Computed values

Task: estimate the r²SCAN result for orthorhombic MgZr (space group Pbcm, no. 57).
Answer: total magnetic moment per atom 0.00 Bohr magnetons per atom

Task: estimate the r²SCAN result for rhombohedral Mo6Se8Th (space group R-3, no. 148).
Answer: mean atomic volume 20.8 Å3/atom

Q: What does r2SCAN+rVV10 give for orthorhombic GaInTe2 (space group Pbca, no. 61)?
A: The mean atomic volume is 32.9 Å3/atom.

Q: What does HSE give for hexagonal YB3O6 (yttrium metaborate) (space group P63/mmc, no. 194)?
A: The calculated minimum direct energy gap is 5.78 eV.

Q: What does HSE give for CsBa2W2ReO12 (space group C2/c)?
A: The calculated minimum direct energy gap is 4.78 eV.

Task: estimate the r²SCAN result for orthorhombic K2ZnH4 (potassium tetrahydridozincate) (space group Pnma, no. 62).
Answer: incompressibility 19 GPa

Task: estimate the r²SCAN result for Ca2AlTaO6 (space group P21/c).
Answer: enthalpy of formation -3.38 eV/atom

Task: estimate the a learned potential, on slabs that it relaxed and DFT didn't result for rhombohedral I3InLi (space group R-3, no. 148).
Answer: ⟨γ⟩_Wulff (MLIP-relaxed slabs, not DFT-relaxed) 0.07 J m-2, fractional contribution of the dominant facet family to the Wulff surface area, using MLFF-relaxed rather than DFT-relaxed slabs 95 %, equilibrium crystal shape (ECS) flatness (slabs relaxed by ML potential, not DFT) 1, elongation of the Wulff construction from slabs optimized with a machine learning interatomic potential but not with DFT 1.12 and sphericity of the equilibrium crystal shape from slabs relaxed with a machine-learning potential rather than DFT 0.82

Task: estimate the HSE result for monoclinic BaO4Sc2 (space group C2/c, no. 15).
Answer: calculated band-gap energy 5.60 eV

Q: What does r²SCAN give for triclinic Ag31AuF40Li8 (space group P1, no. 1)?
A: The G is 16 GPa and the Young's modulus is 45 GPa.

Task: estimate the r2SCAN+rVV10 result for tetragonal Bi4Pb3Pd3 (space group I422, no. 97) (spin polarization neglected).
Answer: mean atomic volume 24.6 Å3/atom

Q: What does r²SCAN give for rhombohedral C4Si3Ti (space group R3m, no. 160)?
A: The G is 134 GPa and the Young's modulus is 334 GPa.

Q: What does r2SCAN+U give for CoRh2O4 (space group Fd-3m)?
A: The total magnetic moment per atom is 0.00 Bohr magnetons per atom.

Task: estimate the r2SCAN+rVV10 result for monoclinic In2Se3 (indium(III) selenide) (space group Cm, no. 8) (spin polarization neglected).
Answer: mean atomic volume 27.6 Å3/atom
When In2Se3 (R-3m) is measured, the volume is 27.85 Å³/atom (diffraction).

Task: estimate the r2SCAN+rVV10 result for rhombohedral B2HgO6Sn (space group R-3, no. 148).
Answer: incompressibility 150 GPa

Q: What does r²SCAN give for tetragonal K4O13W4 (space group P4/mmm, no. 123)?
A: The total magnetic moment per atom is 0.00 Bohr magnetons per atom.

Q: What does r²SCAN give for hexagonal B4CdNi6Zn (space group P6422, no. 181)?
A: The enthalpy of formation is -0.22 eV/atom.

Q: What does r2SCAN, against HSE06's band edges give for interstitial Li in LuAlO3 (space group Ia-3)?
A: The donor ionisation energy (E_C − E_D) is 0.76 eV and the depth of the defect's deepest level from the nearer band edge is 0.76 eV.

Q: What does r²SCAN give for monoclinic As5BiGa9Ge2Si (space group Cm, no. 8)?
A: The G is 33 GPa and the Young's modulus is 85 GPa.

Task: estimate the r2SCAN+rVV10 result for orthorhombic Hf2KSe4 (space group Pnma, no. 62).
Answer: incompressibility 62 GPa

Q: What does r²SCAN give for cubic AgAsS3Sr (space group P213, no. 198)?
A: The total magnetic moment per atom is 0.00 Bohr magnetons per atom.

Task: estimate the HSEsol result for triclinic AlMg8Se3Te6 (space group P1, no. 1).
Answer: enthalpy of formation -1.02 eV/atom

Q: What does r2SCAN+rVV10 give for Li3ScCl6 (space group P63/mcm)?
A: The incompressibility is 27 GPa.

Q: What does r2SCAN+DMFT at 600 K with a fixed double counting, paramagnetic give for hexagonal B2Co3Y (space group P6/mmm, no. 191) (double counting: fixed, kelvin: 600)?
A: The paramagnetic DMFT band gap is 0.0 eV.
In experiments on B2Co3Y (P6/mmm), the band gap is 0 eV (a metal, no gap).